Simulation summary

BrCl2Rb (R-3m) was studied in PBEsol+D3, where its atomic volume equals 28.9 Å³ per atom.
Ni3Sn (Pmmn) was studied in optB88-vdW, where its computed energy band gap equals 0.00 eV. In experiments on Ni3Sn (P63/mmc), the band gap is 0 eV (a metal, no gap).
alpha-cristobalite germanium oxide was studied in DFT-r2SCAN, where its lattice parameter along the a axis equals 4.980 Å, its unit cell dimension c equals 7.099 Å, its mass per unit volume equals 3.947 g/cm³, its average nearest-neighbor distance equals 1.749 Å and its average nearest-neighbor distance around Ge (CN = 4) equals 1.749 Å. Experiment gives GeO2 (P41212) a = 4.99, c = 7.06 Å (α-cristobalite type). Experiment gives GeO2 (phase not stated) a density of 4.25 g/cm³.
rutile cupric fluoride (P42/mnm) was studied in DFT-HSE06, where its net magnetic moment μ equals 0.33 Bohr magnetons per atom.
Within DFT-r2SCAN, AgAs2CuO2Th2 (P-4m2) is found to have a lattice parameter along the a axis of 3.996 Å, a unit cell dimension c of 8.775 Å, a mass per unit volume of 9.687 g/cm³, an average nearest-neighbor distance of 2.514 Å and an average nearest-neighbor distance around As (CN = 4) of 2.618 Å.
Within PET-OMat-S (machine-learned potential), Al3CuPt2 (Cmmm) is found to have a G_Hill of 43.65 GPa, an E_Hill of 119.8 GPa, a highest Γ-point phonon frequency of the simulation cell of 322.4 cm^-1, an isotropic Poisson ratio (VRH) of 0.373, a polycrystalline longitudinal sound velocity of 4.557 km/s and a vt (polycrystal) of 2.053 km/s.
Within DFT-r2SCAN, AsHfMn2P (Pmmn) (superlattice with 2/2 periodicity) is found to have an atomic volume of 13.8 Å³ per atom.
Within MACE-MPA-0 (machine-learned potential), Ni8VW (Pmmn) (superlattice with 2/2 periodicity) is found to have a G_Hill of 84.98 GPa, an E_Hill of 224.4 GPa, an isotropic Poisson ratio (VRH) of 0.320, a polycrystalline longitudinal sound velocity of 5.636 km/s, a vt (polycrystal) of 2.899 km/s and a ΘD (elastic) of 427.4 K.
Within DFT-r2SCAN, CGe2Si2Sn (Pc) (superlattice with 2/2 periodicity) (remark: doubtful: differences from other cells or methods may come from unequal k-meshes, smearings or other settings) is found to have an average DOS within approximately ±0.4 eV of the Fermi level of 0.116 states/eV per atom.
MoS6Se2SnTa2 (Pm) (superlattice with 1/1 periodicity) was studied in r²SCAN+rVV10, where its atomic volume equals 21.0 Å³ per atom.
Within DFT-r2SCAN, ordered KBr0.5Cl0.5 (P4/mmm) (superlattice with 1/1 periodicity) is found to have an atomic volume of 33.7 Å³ per atom.
Within PBEsol+D3, AgAu (Pm-3m) (superlattice with 1/1 periodicity) is found to have an average DOS within approximately ±0.4 eV of the Fermi level of 0.279 states/eV per atom.
Al3HfZr (Cc) (superlattice with 2/2 periodicity) was studied in LAK, where its computed energy band gap equals 0.00 eV.
Within SevenNet-l3i5 (machine-learned potential), CaCoGeRuSi (P4mm) (superlattice with 1/1 periodicity) is found to have an atomic volume of 16.9 Å³ per atom.
Within DFT-PBEsol, MgZrO3 (R3c) is found to have a heat of formation of -3.22 eV/atom.
An ultrathin sheet of Ga2Mn2Se5 (bilayer, parallel stacking, Se over Ga) was studied in r²SCAN+rVV10, where its vacuum work function equals 4.07 eV.
Within DFT-HSE06, tungsten dinitride (P-6m2) is found to have a mass per unit volume of 12.47 g/cm³, an average nearest-neighbor distance of 1.630 Å, a lattice parameter along the a axis of 2.899 Å, a unit cell dimension c of 3.875 Å and an average nearest-neighbor distance around W (CN = 6) of 2.080 Å. Measurements on WN2 (hexagonal) find a density of 7700 kg/m³.
Hf2PSc (Cmcm) was studied in DFT-HSE06, where its computed energy band gap equals 0.00 eV.
FeLiSnTa (F-43m) was studied in DFT-PBEsol, where its heat of formation equals -0.23 eV/atom.
BaMgNSrZn (Pmmm) (superlattice with 3/3 periodicity) was studied in DFT-r2SCAN, where its atomic volume equals 25.9 Å³ per atom.
ordered ScAgCuIn0.5Ga0.5 (P-4m2) (superlattice with 1/1 periodicity) was studied in PET-MAD-S 1.6 (machine-learned potential), where its bulk elastic modulus equals 91 GPa.
Within mBEEF, As4MoNb (P2/m) (superlattice with 1/1 periodicity) (remark: doubtful: it includes the strain energy of another functional's geometry) is found to have a heat of formation of -0.42 eV/atom.
Within DFT-r2SCAN, AuIn2 (I4/mcm) is found to have an atomic volume of 22.3 Å³ per atom. When AuIn2 (Fm-3m) is measured, the volume is 22.91 Å³/atom (diffraction).
Heusler Fe2MnSi was studied in DFT-PBEsol, where its atomic volume equals 10.5 Å³ per atom. Experimentally, Fe2MnSi (Fm-3m) has a volume of 10.92 Å³/atom (diffraction).